First-principles data

formula & space group & functional & theoretical band gap [eV] & experiment \\
\hline
monoclinic Ca$_{2}$AlF$_{8}$ & C2/m & HSE & 1.91 & - \\
Hf4C3S & R-3m & r²SCAN & 0.00 & - \\
cubic NiSnS & P2$_{1}$3 & HSE & 0.13 & - \\
monoclinic Ra$_{2}$OsO$_{5}$(OH) & Cm & HSE & 1.45 & - \\
trigonal CuZnF$_{6}$ & P$\bar{3}$1c & HSE & 0.00 & - \\
rhombohedral Li$_{2}$PbGeCl$_{6}$ & R3 & HSE & 4.68 & - \\
orthorhombic NbRuAs & Pnma & HSE & 0.00 & - \\
monoclinic gallium(III) sulfide & C2/m & HSE & 2.33 & Ga2S3 (monoclinic, Cc): band gap = 3.05 eV (single crystal, 300 K, thermoreflectance) \\
BaPt3Ga2 & P6/mmm & r²SCAN & 0.00 & - \\
CsCl-type thorium monotelluride & - & HSE & 0.00 & - \\
Ti9Fe2Ru18B8 & P4/mbm & r²SCAN & 0.00 & - \\
C15 TiFe$_{2}$ & Fd$\bar{3}$m & HSE & 0.00 & - \\
rhombohedral V$_{2}$Ru$_{3}$Ge$_{2}$ & R3m & HSE & 0.80 & - \\
x-dicalcium silicate & P2$_{1}$/c & HSE & 6.13 & - \\
tetragonal La$_{2}$Rh$_{4}$AgSb$_{3}$ & P$\bar{4}$m2 & r²SCAN & 0.00 & - \\
orthorhombic Ag$_{6}$ZnSn & Amm2 & r²SCAN & 0.00 & - \\
orthorhombic TaNbW$_{2}$S$_{8}$ & Pmm2 & HSE & 0.00 & - \\
triclinic (C$_{4}$H$_{6}$O$_{4}$)(CH$_{4}$N$_{2}$S)$_{2}$ & P$\bar{1}$ & r²SCAN+rVV10 & 2.71 & - \\
monoclinic Li$_{2}$CoF$_{5}$ & C2/c & r²SCAN+U & 2.55 & - \\
monoclinic BaZrGeO$_{5}$ & C2/c & HSE & 5.35 & - \\
trigonal CuIr$_{2}$O$_{6}$ & P321 & HSE & 0.00 & - \\
Sc4Hf2Al3N3 & C2/c & r²SCAN & 0.00 & - \\
cubic Fr$_{2}$LiYbCl$_{6}$ & Fm$\bar{3}$m & HSE & 3.47 & - \\
AgScTe2 & R3m & HSE & 0.93 & - \\